We ran r2SCAN on CdSiF6 (space group R-3, #148) and found that its lattice parameter along the a axis is 4.999 Å, its unit-cell parameter c is 13.63 Å, its calculated density is 4.298 g cm⁻³ and its mean distance to the closest neighbouring atom is 1.761 Å.

We ran r2SCAN+D3(BJ) on Hf3Te2 (space group I4/mmm, #139) (-0.75% isotropic strain within the (001) plane) and found that its lattice parameter along the a axis is 3.655 Å, its unit-cell parameter c is 18.28 Å, its calculated density is 10.76 g cm⁻³, its mean distance to the closest neighbouring atom is 2.930 Å, its shortest Te–neighbor distance in the first coordination shell is 2.904 Å and its longest Te–X distance (X = first-shell neighbor) is 3.035 Å. In experiments on unstrained Hf3Te2 (I4/mmm), a = 3.684, c = 17.901 Å (cell quoted from ICSD entry 75936).